{"formula": "alpha-germanium monotelluride", "sg": "R3m, No. 160", "case": "biaxial ε∥ = +0.75%, (0001) plane", "xc": "PBE0@PBE", "calculated smallest direct gap [eV]": 1.547}
{"formula": "LaScO3", "sg": "P-6m2", "case": "on the lattice of LaYO3", "xc": "GGA-PBE", "calculated smallest direct gap [eV]": 1.646, "lab value": "unstrained LaScO3 (Pnma): band gap 6.0 eV (onset of optical conductivity)"}
{"formula": "zinc-blende boron monophosphide", "case": "under uniaxial strain of -3% in the [111] direction", "xc": "GW (G0W0 from PBE)", "calculated smallest direct gap [eV]": 3.959, "lab value": "BP (F-43m): smallest direct gap 4.25 eV (film, photo- and electroreflectance)"}
{"formula": "2H delafossite silver aluminum oxide", "xc": "GGA-PBEsol", "calculated smallest direct gap [eV]": 2.637}
{"formula": "ordered Ga0.5Al0.5Sb", "sg": "P-4m2, No. 115", "xc": "DFT-LDA", "calculated smallest direct gap [eV]": 0.414}
{"formula": "BiBaLi", "sg": "P6_3/mmc, No. 194", "xc": "HSE06@PBE", "calculated smallest direct gap [eV]": 1.125}
{"formula": "delafossite copper(I) aluminate", "sg": "R-3m, No. 166", "case": "at a pressure of 4 GPa", "xc": "GLLB-SC", "calculated smallest direct gap [eV]": 4.470}
{"formula": "lithium carbodiimide (Li2CN2)", "sg": "I4/mmm, No. 139", "xc": "GW (G0W0 from PBEsol)", "calculated smallest direct gap [eV]": 5.936}
{"formula": "alpha-CsCl", "sg": "Pm-3m", "case": "at 1.5 GPa", "xc": "GW (G0W0 from PBE)", "calculated smallest direct gap [eV]": 7.731, "lab value": "CsCl (Pm-3m) at ambient pressure: band gap 8.3 eV"}
{"formula": "rock-salt strontium monotelluride", "sg": "Fm-3m, No. 225", "case": "-3% strain along [001], no Poisson relaxation", "xc": "GGA-PBEsol", "calculated smallest direct gap [eV]": 2.213, "lab value": "unstrained SrTe (Fm-3m): smallest direct gap 3.6 eV (optical spectroscopy)"}
{"formula": "In2PAs", "sg": "P-4m2", "xc": "HSEsol", "calculated smallest direct gap [eV]": 0.824}
{"formula": "CaF2", "sg": "Fm-3m", "case": "at 20 GPa", "xc": "GGA-PBEsol", "calculated smallest direct gap [eV]": 8.460, "lab value": "CaF2 (Fm-3m) at ambient pressure: smallest direct gap 12.1 eV (far-UV reflectance)"}